Computed values

Compound; Symmetry; Case; Method; Remark; Result; observed
tetragonal LuTaO4 (lutetium orthotantalate); I-4m2, tetragonal; -; SCAN; -; computed band gap 3.0 eV; -
rhombohedral PtNi; R-3m, rhombohedral; on the lattice of CuNi; r2SCAN; -; "density of states within about 0.2 eV of the Fermi level 0.670 states/eV per atom; mean Fermi velocity 5.784 10⁵ m/s; spin polarisation near the Fermi level -56.15 %; largest spin moment on one atom 0.792 μB"; unstrained Ni0.5Pt0.5 (alloy, Fm-3m): ordered moment 0.28 μB (for Ni, magnetic diffuse neutron scattering)
hexagonal MoN2 (molybdenum dinitride); P6_3/mmc, hexagonal; +2.4% uniaxial strain along [11-20], other dimensions held; MN12-L; -; computed band gap 1.1 eV; -
rhombohedral CuF3 (copper trifluoride); R-3c, rhombohedral; +1.2% biaxial strain in the (10-10) plane; PET-OMAD-S+D3(BJ) (machine-learned potential); -; lowest optical phonon at the zone centre (negative if imaginary) 111.3 cm⁻¹; -
hexagonal TaZn3; P-6m2, hexagonal; -; MS2; -; "density of states within about 0.2 eV of the Fermi level 0.511 states/eV per atom; mean Fermi velocity 5.407 10⁵ m/s"; -
W2Mo2Al3Pt; Cmm2; on the lattice of W2Mo2Ir3Pt; PBEsol; -; "mean distance to the nearest neighbour 2.615 Å; mean distance from the Al site to its 12 nearest neighbours 2.747 Å"; -
orthorhombic ordered BaSe0.25Te0.75; Cmmm, orthorhombic; -0.8% biaxial strain in the (001) plane; HSE06; -; computed band gap 2.4 eV; -
tetragonal Hf5ScRu4Ga2; I4/mmm, tetragonal; -; PBEsol; -; volume 17 Å³/atom; -
rhombohedral ordered AlP0.6Sb0.4; R3m, rhombohedral; -; v2-sregTM; -; mean electron effective mass 0.35 m_e; -
rhombohedral ScIn3S6; R3, rhombohedral; -; r2SCAN; -; formation energy -1.1 eV/atom; -
CdGaAsS; R3m; -1% biaxial strain in the (0001) plane; HSE06; -; computed band gap 1.5 eV; -
tetragonal WPtCu; P4/nmm, tetragonal; +1% biaxial strain in the (110) plane; HSE06; -; "density of states within about 0.2 eV of the Fermi level 0.336 states/eV per atom; energy relative to the unstrained cell 2.254 meV/atom; mean in-plane stress, positive in tension 2.496 GPa"; -
ErAuCu4; F-43m; -; PBEsol+SOC; -; "density of states within about 0.2 eV of the Fermi level 1.451 states/eV per atom; largest spin moment on one atom 2.433 μB; largest orbital moment on one atom, in size 3.824 μB"; -
tetragonal SrPbMo2O8; I-4, tetragonal; -; PET-OMat-S (machine-learned potential); -; bulk modulus 64 GPa; -
hexagonal Rh2Ge; P-62m, hexagonal; on the lattice of Pd2Ge; HSE06; -; density of states within about 0.2 eV of the Fermi level 0.773 states/eV per atom; -
Na3Sc2AlSb3H3; R3; -; r2SCAN; -; hole mass (harmonic mean over directions) 0.838 m_e; -
monoclinic Ti2Fe3S4; Cm, monoclinic; -; PBEsol+DMFT; -; "largest lasting moment of a d shell in the paramagnet 2.364 μB; largest instantaneous moment of a d shell 2.654 μB"; -
monoclinic Mg2Sn2GeO8; C2, monoclinic; -; PBEsol; doubtful; hole mass (harmonic mean over directions) 2.496 m_e; -
rhombohedral Ca2Zn3Si; R-3m, rhombohedral; -; HSE06; -; lowest optical phonon at the zone centre (negative if imaginary) 90.34 cm⁻¹; -
cubic TiIr2Al; Fm-3m, cubic; on the lattice of TiCo2Al; HSE06; -; computed band gap 0.0 eV; -
trigonal TiNb2Si2C5; P3m1, trigonal; -; PBEsol; -; volume 12 Å³/atom; -
rhombohedral ZnAlAsS; R3m, rhombohedral; -1.2% biaxial strain in the (0001) plane; MACE-MPA-0 (machine-learned potential); -; "energy relative to the unstrained cell 2.831 meV/atom; mean in-plane stress, positive in tension -1.746 GPa"; -
orthorhombic BaGa2SeSTe2; Ama2, orthorhombic; -; PBEsol+D3(BJ); -; mean electron effective mass 0.38 m_e; -
monoclinic Na2YBiSe4; P2/m, monoclinic; -; HSE06; -; computed band gap 2.3 eV; -
tetragonal Cr5S4; I4/m, tetragonal; -; PBEsol; not the ground state; "elastic constant C13 90.53 GPa; elastic constant C33 220.1 GPa; elastic constant C44 111.1 GPa; largest spin moment on one atom 0.477 μB; Poisson's ratio (Hill average) 0.223; longitudinal speed of sound in a polycrystal 6.683 km/s"; -
rhombohedral CaGeTe2; R-3m, rhombohedral; -; SCAN0; -; computed smallest direct gap 2.831 eV; -
tetragonal CsHI2; I4/mcm, tetragonal; -; PBEsol; -; elastic Debye temperature 101.1 K; -
rhombohedral Li2TlAsI6; R-3, rhombohedral; -; RS-DDH; -; computed band gap 2.9 eV; -
orthorhombic Al3P2As; C222, orthorhombic; at 4.5 GPa; PBEsol; -; volume 20 Å³/atom; -
cubic K2CdF6; Fm-3m, cubic; -; PET-MAD-S 1.6 (machine-learned potential); -; volume 16 Å³/atom; -
tetragonal MgAg2SnSe4; I-42m, tetragonal; -; HSE06; -; lowest optical phonon at the zone centre (negative if imaginary) 38.04 cm⁻¹; -
cubic ZnNiH3; Pm-3m, cubic; -; r2SCAN; -; volume 7 Å³/atom; -